Within DFT-PBE, the (010) surface of α-ZrSi (space group Pnma) (film thickness 7.6 Å) is found to have a mean nearest-neighbor separation of 2.558 Å, a slab thickness d between the centres of the outermost atoms of 5.817 Å and a minimum nearest-neighbour distance of 2.410 Å.
Within HSE06+D4, ordered Ga0.4In0.6As (space group R3m) is found to have a calculated smallest valence-to-conduction band gap at the same k-point of 0.398 eV.
A slab cut parallel to the (100) plane of ordered Mg0.8Zn0.2O (approximately 13 Å thick, {211} in cubic notation, with calcium replacing the outermost magnesium) was studied in DFT-PBEsol, where its ionisation energy equals 3.0 eV.
Within DFT-PBEsol, the (100) surface of AgSrSeF (space group P4/nmm) (film thickness 6.3 Å) (remark: doubtful: it includes the strain energy of another functional's geometry) is found to have a surface energy of 0.7 J/m^2.
Within DFT-PBE, the (001) surface of ordered Ta0.5Nb0.5W (space group C2/c) (film thickness 4.6 Å) is found to have a surface energy of 2.8 J/m^2.
Within SCAN, the neutral germanium self-interstitial (Ge(i)) in Ge5Si (space group R3) (Si-rich limit, 24-atom supercell) (remark: doubtful: it includes the strain energy of another functional's geometry) is found to have a defect formation enthalpy ΔH_f of 2.9 eV.
Within DFT-PBE, a neutral tellurium vacancy (V(Te)) in a sheet of HfSTe (36-atom simulation cell, biaxially strained in-plane by +2.4%, relative to the pure elements) (remark: doubtful: it includes the strain energy of another functional's geometry) is found to have a defect formation enthalpy ΔH_f of 2.1 eV.
GaAl3In2Sb2As4 (space group C2) was studied in DFT-r2SCAN, where its harmonic average of the effective mass of holes over crystal directions equals 0.144 mₑ and its formation energy referenced to the Imm2 phases of InAl2SbAs2 and InGa2SbAs2 equals 8.152 meV/atom.
Within DFT-PBE, the (110) surface of TiIn (space group P4/mmm) (4.2 Å film) is found to have a density of electronic states g(E) within roughly 0.2 eV on either side of the Fermi level of 2.175 states/eV per atom.
Within HSE06@PBE, ordered As2S1.5Se1.5 (space group Cm) is found to have a calculated smallest valence-to-conduction band gap at the same k-point of 1.327 eV.
Within PET-OMat-S (machine-learned potential), the (11-20) surface of RhCo (space group P-6m2) (5.2 Å film) is found to have a surface energy of 2.4 J/m^2.
The (110) surface of FeMnVTi (space group P4mm) (film thickness 4.1 Å) was studied in DFT-PBEsol (remark: doubtful), where its density of electronic states g(E) within roughly 0.2 eV on either side of the Fermi level equals 1.340 states/eV per atom.
Selenium incorporated on the phosphorus sublattice (Se(P)) in Nb3CP2 (space group R32) (1 of 8 replaced) was studied in DFT-r2SCAN (remark: doubtful), where its density of electronic states g(E) within roughly 0.4 eV on either side of the Fermi level equals 0.504 states/eV per atom.
The (010) surface of ordered NbAs0.5P0.5 (space group Imm2) (film thickness 6.8 Å) was studied in WC, where its density of electronic states g(E) within roughly 0.2 eV on either side of the Fermi level equals 0.580 states/eV per atom.
W3VGe2Si6 (space group C2/m) was studied in DFT-PBEsol, where its cell parameter a equals 7.903 Å, its lattice parameter b equals 4.542 Å, its c-axis length equals 9.068 Å, its ρ equals 9.347 g/cm^3, its mean nearest-neighbor separation equals 2.586 Å and its β (conventional cell) equals 90.09 degrees.
Within r²SCAN+D3(BJ)-ATM, As substituting for S (site 3 of 3) in W2S3Se (space group P3m1) (1 in 12) is found to have an energy of substitution of 2.1 eV.
The (10-10) surface of Ge3C (space group P63mc) (film thickness 6.2 Å) was studied in DFT (LDA), where its work function φ equals 4.8 eV.
Within PET-OMat-S (machine-learned potential), a neutral selenium vacancy (V(Se)) in ZrSSe (space group P-6m2) (relative to the pure elements, supercell of 24 atoms) (remark: doubtful: it includes the strain energy of another functional's geometry) is found to have a defect formation enthalpy ΔH_f of 1.7 eV.
Measurements on YNaS2 (R-3m) find a = 3.96, c = 19.867 Å (302 K, diffraction). Within DFT-r2SCAN, YNaS2 (space group R-3m) is found to have a cell parameter a of 3.972 Å, a c-axis length of 19.81 Å, a ρ of 3.239 g/cm^3, a mean nearest-neighbor separation of 2.788 Å and a minimum nearest-neighbour distance of 2.748 Å.
The (111) surface of L12 Pd3Co (film thickness 4.5 Å) was studied in r²SCAN+rVV10, where its density of electronic states g(E) within roughly 0.2 eV on either side of the Fermi level equals 1.142 states/eV per atom, its spin polarisation near the Fermi level equals -68.96 % and its maximum spin magnetic moment on a single atom equals 2.312 μ_B.
Within SevenNet-l3i5 (machine-learned potential), Al2CTe (space group R3m) is found to have an average volume per atom of 19 Å3/atom.
Within DFT-PBEsol, a two-dimensional structure of MoWTeS3 is found to have a mixing energy relative to isostructural WMoTe4 and WMoS4 sheets of -39.09 meV/atom.
Within PBE+D3(BJ), a two-dimensional structure of TaHfTe4 (space group P2/m) (1 monolayer) is found to have a mean nearest-neighbor separation of 2.819 Å, a vertical distance between the top and bottom atoms of 3.664 Å, a cell parameter a of 3.759 Å and a lattice parameter b of 6.524 Å.
Within MS2, a two-dimensional structure of P is found to have an electron affinity χ of 4.2 eV.
When GaPO4 (P3121) is measured, the band gap is 7.1 eV. GaPO4 (space group I-4) was studied in HSE06@PBE, where its calculated smallest valence-to-conduction band gap at the same k-point equals 6.993 eV.
The (110) surface of Au2AgSn (space group Cmcm) (10.2 Å film) was studied in DFT-PBEsol (remark: doubtful), where its density of electronic states g(E) within roughly 0.2 eV on either side of the Fermi level equals 0.300 states/eV per atom.
ordered Al1.5In0.5S3 (space group R3) was studied in DFT-PBEsol, where its compression modulus equals 96 GPa.
When PbS (Fm-3m) is measured, the work function is 4.8 eV. The (110) surface of B1 PbS (film thickness 6.4 Å) was studied in DFT-r2SCAN, where its work function φ equals 4.4 eV.
When SnCdO3 (Pnma) is measured, the band gap is 3.0 eV (powder). Within DFT-PBEsol, SnCdO3 (space group C2/m) is found to have a calculated largest gap near E_F of 0.750 eV and a calculated energy gap between occupied and unoccupied states of 0.750 eV.
Within PBE+rVV10L, a two-dimensional structure of ordered Bi2Te2.5S0.5 (remark: doubtful) is found to have an electron affinity χ of 4.5 eV.
The (100) surface of NaGeNO (space group Pca21) (14.0 Å film) was studied in DFT-PBE, where its calculated E_gap equals 2.3 eV.
As measured, the (10-10) surface of ZnO (P63mc) has an electron affinity of 4.6 eV ((10-10) face). Within HSE06@PBE, the (10-10) surface of wurtzite ZnO (space group P63mc) (11.4 Å film) is found to have an electron affinity χ of 4.9 eV.